First-principles data

* In2AsP (space group P3m1): PBE+D3 V/N 27.8 Å³ per atom
* monoclinic tantalum tungsten sulfide (TaWS4) (space group C2/m): PBE+D3(BJ) V/N 18.1 Å³ per atom
* β′-AgCd: PET-OMAD-S (machine-learned potential) V/N 18.1 Å³ per atom; vs measured: volume 18.46 Å³/atom (diffraction)
* Pd2GeSi (space group P21/m): PBE V/N 15.9 Å³ per atom
* ThCo2 (space group P6/mmm): r²SCAN V/N 17.6 Å³ per atom
* In4GaAs2Sb3 (space group R3m): PBE V/N 32.6 Å³ per atom
* monoclinic magnesium mercury zinc telluride (Mg2Hg2ZnTe5) (space group Cm): PBEsol V/N 32.7 Å³ per atom
* 3C-gallium(III) phosphide: PBE V/N 21.3 Å³ per atom; vs measured: volume 20.24 Å³/atom (diffraction)
* wurtzite SiGe: LDA V/N 21.1 Å³ per atom
* monoclinic PtP2SnSe6 (space group C2): rev-vdW-DF2 V/N 26.2 Å³ per atom
* tetragonal Pb3S2Se (space group I4/mmm): PBEsol V/N 26.5 Å³ per atom
* Ga4Al2P3N3 (space group Pm): PET-MAD-S 1.6 (machine-learned potential) V/N 15.2 Å³ per atom
* orthorhombic silver silicide (AgSi4) (space group Fmmm): PBEsol V/N 17.3 Å³ per atom
* TiIrSi2 (space group P21/m): PBEsol V/N 14.0 Å³ per atom
* trigonal hafnium tin carbide (HfSn5C6) (space group P31m): PBEsol V/N 16.5 Å³ per atom
* sphalerite-type cadmium telluride: PBEsol+D3(BJ) V/N 32.7 Å³ per atom; vs measured: volume 34.01 Å³/atom (diffraction)
* tetragonal hafnium orthosilicate (space group I41/amd): r²SCAN V/N 10.8 Å³ per atom; vs measured: volume 10.73 Å³/atom (diffraction)
* W2TeSe3 (space group P3m1): rev-vdW-DF2 V/N 21.8 Å³ per atom
* monoclinic Sn2STe (space group Cm): PBEsol V/N 27.0 Å³ per atom
* tetragonal Pb5S2Se3 (space group I4/mmm): PBEsol V/N 27.4 Å³ per atom
* cubic Hf4C3N (space group Pm-3m): LDA V/N 11.8 Å³ per atom
* triclinic yttrium scandium aluminum nitride (YSc2AlN4) (space group P1): LDA V/N 11.3 Å³ per atom
* tetragonal hafnium titanate (space group I-4m2): r²SCAN V/N 12.6 Å³ per atom
* monoclinic Zn8Se2Te3S3 (space group Pm): Stillinger-Weber (force field) V/N 23.9 Å³ per atom